DFT results

Cu₆SnO₈ in Fm-3m, cubic, P = 3 GPa
functional: MACE-MPA-0 (machine-learned potential)
atomic volume: 13.1 A^3/atom

AsSb in C2/m
functional: r2SCAN meta-GGA
atomic volume: 27.1 A^3/atom
lab value: AsSb (R-3m): volume = 25.35 Å³/atom (diffraction)

Mn₄CdGaC₂ in P-6m2, hexagonal
functional: r2SCAN meta-GGA
atomic volume: 12.1 A^3/atom

ZrTiTa₂Si₄Ge₄ in Pmm2, orthorhombic
functional: r2SCAN meta-GGA
atomic volume: 16.6 A^3/atom

In₃Al₂P₃As₂ in R3m, rhombohedral, P = 2 GPa
functional: GFN1-xTB (tight binding)
atomic volume: 23.8 A^3/atom

L12 Cu3Ag in Pm-3m
functional: SevenNet-0 (machine-learned potential)
atomic volume: 13.4 A^3/atom

C₁₂H₁₀P₂Te₂ in P1, triclinic
functional: rVV10
atomic volume: 13.2 A^3/atom

Ba2ScAuS6 in Fm-3m
functional: r2SCAN meta-GGA
atomic volume: 23.9 A^3/atom

CoPd2Ni9 in P4/mmm
functional: EAM (force field)
atomic volume: 11.7 A^3/atom

PdPt₂NiGe₂ in P3m1, trigonal, P = 3 GPa
functional: N12
atomic volume: 14.3 A^3/atom

PtRh₃Al in Imm2, orthorhombic
functional: HISS
atomic volume: 13.8 A^3/atom

La₂Mo₂C₃ in C2/m, monoclinic
functional: DFT (PBEsol)
atomic volume: 16.0 A^3/atom

ScRuZn₅ in P4/mmm, tetragonal, biaxially strained by -2.4% in the (001) plane
functional: MS-PBEl
remark: doubtful: the differences between the cells may be largely numerical noise or rounding
atomic volume: 16.6 A^3/atom

SnH₂F₂ in C2/c, monoclinic, P = 1 GPa
functional: rev-vdW-DF2
atomic volume: 12.2 A^3/atom

ordered Ta₃W₀.₅Mo₀.₅ in I4/mmm, tetragonal, biaxially strained by -0.5% in the (110) plane
functional: EAM (force field)
atomic volume: 17.3 A^3/atom

Mn₃CoGa₄ in P4/mmm, tetragonal, biaxially strained by +1% in the (110) plane
functional: PET-OMat-S (machine-learned potential)
atomic volume: 13.3 A^3/atom